DFT results

compound & space group & case & functional & remark & net magnetic moment μ [μ_B/atom] & observed \\
\hline
Cr₃Hf₂ZrN₆ & Amm2, No. 38 & at 4 GPa & WC & - & 0.65 & - \\
Cs₆Cr₂O₅ & Cm, No. 8 & +1% uniaxial strain along [100] & WC & - & 0.32 & - \\
L12 FePd₃ & - & - & DFT-PBEsol & - & 1.08 & saturation moment per atom 1.09 μB (Cu3Au type, 0 K, ordered state) \\
manganese diiodide & C2/m, No. 12 & +1.6% uniaxial strain along [010], other dimensions held & rev-vdW-DF2 & - & 0.00 & - \\
CuV₂N₂O₁₀ & P2₁/c, No. 14 & - & PBE+U & - & 0.00 & - \\
CrSn9O20 & C2/m & - & PBE+U & - & 0.07 & - \\
CoFe & Cmmm, No. 65 & - & vdW-DF & - & 2.13 & Fe0.5Co0.5 (Pm-3m): saturation moment per atom 2.42 μB (magnetization) \\
MnVS₄ & Cmmm, No. 65 & - & revPBE & - & 0.31 & - \\
hexagonal close-packed nickel & - & +3% biaxial strain in the (0001) plane & revPBE & - & 0.66 & unstrained Ni (Fm-3m): saturation moment per atom 0.6 μB (bulk value) \\
SrMn₂BiO₆ & I4mm, No. 107 & spins ferromagnetic & DFT-r2SCAN & - & 0.70 & - \\
Cs₃CoBr₅ & I4/mcm, No. 140 & -1% biaxial strain in the (001) plane & DFT-PBE & - & 0.33 & - \\
CoRuGeSi & Pmm2, No. 25 & on the lattice of CoNiGeSi & rev-vdW-DF2 & doubtful: it relaxed to a cell whose proportions differ from the given one's by over 8% & 0.00 & - \\
TiNi & P-6m2 & on the lattice of TiCu & DFT-PBEsol & - & 0.00 & - \\
Co₃Au₅ & P4mm, No. 99 & - & DFT (LDA) & - & 0.64 & - \\
Mo₄FeCoB₄ & P4/m, No. 83 & +2% biaxial strain in the (110) plane & DFT (LDA) & - & 0.21 & - \\
Ti₃Mn₃Sn₂ & P6̄m2, No. 187 & +1% uniaxial strain along [0001], other dimensions held & DFT-PBE & doubtful & 0.69 & - \\
TlAgNiF4 & I4mm & - & LDA+U & - & 0.29 & - \\
FePtNi₆ & Pmm2, No. 25 & +2% biaxial strain in the (010) plane, other dimensions held & DFT-PBEsol & - & 0.86 & - \\
ZrMo₃Fe₃Si₆ & Cmm2, No. 35 & at 15 GPa & DFT-PBE & not the ground state & 0.43 & - \\
Ba2TiMnSb4 & I-4m2 & +1.5% shear strain between [110] and [001] & DFT-PBEsol & doubtful & 0.38 & - \\
Co3NiGe2 & Pm & +4.5% shear strain between [100] and [010] & vdW-DF-cx & - & 0.18 & - \\
MnPtNi2 & Pmm2 & - & DFT (LDA) & - & 1.21 & - \\
TiVCN & P3m1 & - & TPSS & - & 0.19 & - \\
Co₃Pt₂Ni₃ & P4̄m2, No. 115 & +2% biaxial strain in the (001) plane & DFT (LDA) & - & 0.95 & - \\
Na₅CoSO₂ & P4/mmm, No. 123 & -1% biaxial strain in the (001) plane & PBE0 & - & 0.22 & - \\
Bh CoPt & P-6m2 & - & vdW-DF-C09 & - & 1.10 & CoPt (tetragonal, P4/mmm): saturation moment per atom 1.18 μB \\
Fe₂IrNi₅ & I4/mmm, No. 139 & at 8 GPa & DFT-PBE & - & 1.20 & - \\
Fe7Co4Ni3 & P4/mmm & - & DFT-PBE & - & 1.99 & - \\
CrZrN₂ & P4/mmm, No. 123 & - & DFT-r2SCAN & - & 0.77 & - \\
LaNi₄Cu & P6̄m2, No. 187 & - & DFT-PBE & - & 0.14 & - \\
Sr₂RuNbO₆ & P4/mmm, No. 123 & - & DFT-r2SCAN & - & 0.12 & - \\
La₃Ti₂AlO₉ & P3̄m1, No. 164 & +3% shear strain between [0001] and [11-20] & DFT-PBE & - & 0.06 & - \\